Simulation summary

## YAlCl6 in C2, -1% biaxial strain in the (001) plane
rev-vdW-DF2 results
calculated smallest direct gap: 4.435 eV

## Y2Fe3CoGe4 in #21
r²SCAN results
remark: doubtful: it includes the strain energy of another functional's geometry
formation energy: -0.4 eV/atom

## Mn6PtAl in #200
MACE-MPA-0 (machine-learned potential) results
shear modulus (Hill average): 69.27 GPa
Young's modulus (Hill average): 172.5 GPa
elastic constant C11: 269.7 GPa
elastic constant C12: 34.27 GPa
elastic constant C44: 47.85 GPa
Poisson's ratio (Hill average): 0.245

## Sc4CSeS2 in #69
PBEsol results
volume: 17 Å³/atom

## Mn2Ni3Au3 in #47
PBEsol results
density of states within about 0.2 eV of the Fermi level: 0.301 states/eV per atom
shear modulus (Hill average): 71.10 GPa
Young's modulus (Hill average): 189.0 GPa
largest spin moment on one atom: 3.719 μB
Poisson's ratio (Hill average): 0.329
longitudinal speed of sound in a polycrystal: 4.554 km/s

## Zr2Ti2Cr3N7 in #160
r²SCAN results
density of states within about 0.4 eV of the Fermi level: 0.259 states/eV per atom
spin polarisation near the Fermi level: -24.69 %
largest spin moment on one atom: 2.509 μB

## silver(II) fluoride (AgF2) in #64, +1% biaxial strain parallel to (010)
TM results
density of states within about 0.2 eV of the Fermi level: 0.550 states/eV per atom

## ordered Cd0.75Hg0.25S in #25
HSE12s results
calculated band gap: 1.7 eV

## BaLiBi in P63/mmc
HSE06 results
remark: doubtful
electron effective mass: 0.34 m_e

## C16H4F6P2Te2 in P-1
HSE06+D3 results
density: 2.513 g/cm³
mean distance to the nearest neighbour: 1.361 Å
lattice constant a: 4.141 Å
lattice constant b: 6.278 Å
lattice constant c: 16.28 Å
mean distance from the Te site to its 2 nearest neighbours: 2.061 Å

## lithium tin trichloride (LiSnCl3) in #6
HSE06 results
calculated smallest direct gap: 4.373 eV

## PdFe in #12
PBEsol results
density of states within about 0.2 eV of the Fermi level: 0.672 states/eV per atom
mean Fermi velocity: 3.772 10⁵ m/s
spin polarisation near the Fermi level: -59.56 %
largest spin moment on one atom: 2.855 μB
measured: PdFe (CuAuI type, P4/mmm): ordered moment = 2.85 μB (for Fe)

## Tl2HgSnS4 in #5, in the unit cell of Cs2HgSnS4
TASK results
calculated smallest direct gap: 2.671 eV

## Cs2TiClBr5 in #107
PET-MAD-S 1.6 (machine-learned potential) results
bulk modulus: 12 GPa

## Zn7S5SeTe in #160, uniaxially strained by +1.5% along [0001]
HSE06 results
calculated band gap: 1.1 eV

## copper germanate (CuGeO3) in #161
r2SCAN+D3(BJ) results
magnetic moment: 0.2 μB/atom

## rocksalt strontium oxide in #225, +2% biaxial strain parallel to (110)
PET-OMAD-S (machine-learned potential) results
energy relative to the unstrained cell: 7.292 meV/atom
mean in-plane stress, positive in tension: 3.407 GPa

## Rb2MnBr4 in #69, uniaxially strained by -1% along [001]
PBEsol+DMFT results
largest lasting moment of a d shell in the paramagnet: 4.853 μB
largest instantaneous moment of a d shell: 4.867 μB

## Co8RuIr in P3m1
SevenNet-0 (machine-learned potential) results
lowest optical phonon at the zone centre (negative if imaginary): 27.33 cm⁻¹

## Cu2GaFeO4 in #187, [1-100]–[0001] shear strain: +0.75%
HSE06 results
mean distance to the nearest neighbour: 1.886 Å
shortest distance from Fe to its first shell of neighbours: 2.021 Å
longest distance from Fe to its first shell of neighbours: 2.023 Å

## C14H14Cl2N2OZn in #2, 3 GPa
LDA+U results
remark: doubtful
electron effective mass: 5.53 m_e

## VPt3 in #194, spin-polarized, FM
HSE06 results
calculated band gap: 0.0 eV

## Fe3SnTe2 in P63/mmc
r2SCAN+rVV10 results
magnetic moment: 1.2 μB/atom

## ZrNbMn2 in #141, alternating spin-up and spin-down (001) planes
BEEF-vdW results
magnetic moment: 0.0 μB/atom

## Ag4InSn2Sb in #139
HSE06 results
volume: 24 Å³/atom

## Co3Ag2Cu in #12
PBEsol results
density of states within about 0.2 eV of the Fermi level: 0.850 states/eV per atom
spin polarisation near the Fermi level: -62.32 %
largest spin moment on one atom: 1.662 μB

## SC16 gallium arsenide, uniaxially strained by -1% along [110]
PBEsol results
energy relative to the unstrained cell: 0.653 meV/atom
uniaxial stress, positive in tension: -1.069 GPa

## In4Ga3N2As5 in #160
PBEsol results
volume: 22 Å³/atom

## MnNi10 in #12
PBEsol results
magnetic moment: 0.8 μB/atom

## tellurium (Te) in #221, 6 GPa
PBEsol+D3(BJ) results
volume: 28 Å³/atom
measured: Te (P3121) at ambient pressure: volume = 33.99 Å³/atom (diffraction)

## AuSnAs in #5
OFR2 results
formation energy: -0.1 eV/atom

## ordered Ta0.25Nb0.75P2 in #1, +1.2% biaxial strain parallel to (001)
r²SCAN results
calculated band gap: 0.0 eV